With hybrid DFT (HSE06), we obtain for GdTeCl in #59 a theoretical direct band gap of 2.38 eV.
With derived from AMSET without the carriers' screening of phonons (r²SCAN's bands fitted to HSE06's, with spin-orbit coupling), and from the phonons' Boltzmann equation (r²SCAN), we obtain for BeSiAsP in #9 a peak n-type ZT at 900 K with the lattice thermal conductivity scaled from 300 K of 0.215.
Calculations on orthorhombic TmGaO₃ (temperature: 300, grain: 20) with Boltzmann equation in r²SCAN yield a mean κ_lat at T = 300 K obtained by solving the phonon Boltzmann equation with r2SCAN force constants of 6.51 W/m-K, a lowest principal lattice thermal conductivity at 300 K from the phonon Boltzmann equation with r2SCAN force constants of 6.23 W/m-K, a κL,max/κL,min at 300 K (r2SCAN, BTE) of 1.09, a mean relative phonon linewidth at 300 K (BTE, r2SCAN) of 2.26 %, a coherence fraction κC/(κP + κC) at 300 K from r2SCAN BTE calculations of 7.84 % and an isotropically averaged lattice contribution to the thermal conductivity for a crystallite size of 20 nm at 300 K (DFT, r2SCAN) of 2.93 W/m-K.
With DFT (r2SCAN), we obtain for Rh₄GeAs₃ in #6 a bulk modulus B0 of 176 GPa.
With r²SCAN+rVV10, we obtain for hexagonal ZnTiO₃ a ρ_calc of 5.24 g/cc, a ΔE vs. competing phases of -4 meV per atom and a cohesive energy of the solid of 5.74 eV/atom. Measurements on ZnTiO3 (R-3) find a density of 5.16 g/cm³.
Calculations on the (102) face of SrVO₂(PO₄) in #14 with DFT (r2SCAN) yield an ionization energy of 7.33 eV.
Calculations on NbCoSi in #62 with DFT (r2SCAN) yield a ρ_calc of 7.55 g/cc, a ΔE vs. competing phases of -91 meV per atom, a cohesive energy of the solid of 5.97 eV/atom and a Fermi-level density of states of 0.25 per eV per atom.
Calculations on Sc₆SiSe₅ in #12 with DFT (r2SCAN) yield a shear modulus of 51 GPa and a modulus of elasticity in tension of 127 GPa.
Calculations on ZrTi₂Sb in #131 with DFT (r2SCAN) yield a ΔHf of -0.41 eV/atom.
Calculations on Sr₂CuGa in #160 with DFT-PBEsol yield a room-temperature resistivity of 45.5 μΩ-cm.
With r²SCAN, with independent particles, we obtain for Co₇Ge in #65 a k (film, λ = 248 nm) of 1.93 and a film refractive index at 248 nm of 1.52.
Calculations on BaSi₂O₅ in #64 with DFT (r2SCAN) yield a bulk modulus B0 of 121 GPa.
Calculations on BaSrMgAs2 in Cmc21 (temperature: 300, mass of: Sr, mass: 40.1) with Boltzmann equation in r²SCAN+rVV10, with Sr's mass set to 40.1 yield an orientation-averaged phonon thermal conductivity at 300 K from the Boltzmann transport equation using r²SCAN and a modified mass for one element of 2.54 W/m-K, a phonon thermal conductivity κph in the highest-κ direction at 300 K, from the Boltzmann equation with r2SCAN and a modified mass for one element of 3.41 W/m-K, a r2SCAN BTE phonon thermal conductivity κph in the direction of poorest heat conduction at 300 K, with one element assigned a different mass of 1.80 W/m-K, a r2SCAN-BTE phonon thermal conductivity anisotropy factor (highest/lowest direction) at 300 K after changing the atomic mass of one element of 1.90, an isotopically pure average lattice thermal conductivity at 300 K (r2SCAN, BTE, one element's mass changed) of 2.56 W/m-K and an average frequency-normalised phonon broadening at 300 K from Boltzmann transport in r2SCAN with a modified mass for one element of 1.44 %.
Calculations on the (10-10) surface of YRu3B2 in P6/mmm with DFT (r2SCAN) yield a surface energy γ of 2.35 J/m^2.
With DFT (r2SCAN), we obtain for Li6TeO6 in R-3 a V/N of 9.6 Å³ per atom. In the lab, it shows a volume of 9.69 Å³/atom (diffraction).
With DFT-PBEsol, we obtain for YSc₄Zr in #38 a shear modulus of 33 GPa and a modulus of elasticity in tension of 83 GPa.
Calculations on PdTl₂ in #140 with DFT (r2SCAN) yield a bulk modulus B0 of 66 GPa.
With PBEsol, with HSE06's band energies, we obtain for BaHgO₂ in #166 an electron mobility weighted by the density-of-states effective mass to the power 3/2 of 52 cm2/V·s and an electron mobility along [001] (tetragonal) or [0001] (trigonal or hexagonal) of 10 cm2/V·s.
Calculations on Al₃BN₄ in #8 with DFT (r2SCAN) yield an electronic contribution to the dielectric constant of 4.46, a lowest Γ-point optical vibrational wavenumber of -141 cm-1 and a maximum zone-center phonon frequency with LO-TO splitting of 1022 cm-1.
With DFT (r2SCAN), we obtain for SrRh₆B₄ in #191 a bulk modulus B0 of 194 GPa.
With r²SCAN+rVV10, without spin-orbit coupling, over all directions, we obtain for anti-Ruddlesden-Popper Sr₄P₂O in #139 a me* of 0.33 m_e.
With hybrid DFT (HSE06), we obtain for NaYP4O12 in C2/c a theoretical direct band gap of 7.37 eV.
Calculations on Cu₃TaTe₄ in #215 with HSEsol yield a V/N of 25.8 Å³ per atom.
Calculations on KLiSi₂O₅ in #4 with DFT (r2SCAN) yield a ΔHf of -2.80 eV/atom.